Calculated properties

Q: What does DFT (r2SCAN) give for trigonal TiTaNbC3 (space group P3m1, trigonal)?
A: The mean atomic volume is 10.9 Å³/atom.

Q: What does PBEsol+D3(BJ) give for a two-dimensional (2D) nanosheet of BiSbTe3 (2L, parallel orientation, Te eclipsing Te)?
A: The ionization potential (IP) is 4.88 eV.

Q: What does PBE+D3(BJ) give for Al2AsPS4Se4 (space group P-4) (2 + 2 superlattice) (remark: doubtful)?
A: The electron effective mass is 1.08 m_e.

Q: What does GLLB-SC give for monoclinic Sn2Ge2SSe3 (space group Pm, monoclinic) (superlattice, 4/4 stacking)?
A: The hole effective mass (harmonic mean over directions) is 0.257 m_e.

Task: estimate the DFT (PBE) result for tetragonal Mn6ZnHgCN (space group P4mm, tetragonal) (superlattice, 1/1 stacking).
Answer: density ρ 8.411 g/cm3, mean nearest-neighbor separation 2.112 Å, lattice constant a 3.987 Å, cell parameter along the c axis 7.719 Å, average distance d_avg from Zn to the 12 nearest atoms 2.708 Å and average distance d_avg from Hg to the 12 nearest atoms 2.875 Å

Task: estimate the DFT-LDA result for rhombohedral B2AsSb (space group R3m, rhombohedral).
Answer: hole effective mass (harmonic mean over directions) 0.228 m_e

Task: estimate the PET-MAD-S 1.6 (machine-learned potential) result for tetragonal NbSF2 (space group P4/mmm, tetragonal).
Answer: elastic stiffness constant C44 25.18 GPa and largest normal-mode wavenumber at the simulation cell's Brillouin-zone center 508.1 cm-1

Q: What does hybrid DFT (HSE06) give for a two-dimensional (2D) nanosheet of Bi2Te3 (bilayer, 180° twist, Te on top of Bi)?
A: The ionization potential (IP) is 5.23 eV.

Task: estimate the DFT-LDA result for trigonal ScInGa2O6 (space group P-3m1, trigonal) (superlattice, 1/1 stacking).
Answer: hole effective mass (harmonic mean over directions) 2.232 m_e

Task: estimate the DFT (PBEsol) result for orthorhombic OsAsP (space group P21212, orthorhombic) (superlattice, 2/2 stacking).
Answer: density ρ 10.40 g/cm3, mean nearest-neighbor separation 2.367 Å, lattice constant a 5.259 Å, unit-cell parameter b 6.051 Å, cell parameter along the c axis 5.942 Å and average distance d_avg from P to the 4 nearest atoms 2.385 Å

Task: estimate the DFT (PBE) result for HfZrTi2N2 (space group Pm) (1 + 1 superlattice).
Answer: density ρ 7.686 g/cm3, mean nearest-neighbor separation 2.150 Å, lattice constant a 5.157 Å, unit-cell parameter b 3.165 Å, cell parameter along the c axis 5.209 Å and ∠(a, c) of the conventional cell 90.29 deg

Experimentally, TaC (Fm-3m) has a volume of 11.04 Å³/atom (diffraction).
Task: estimate the DFT (PBE) result for WC-type TaC.
Answer: mean atomic volume 11.6 Å³/atom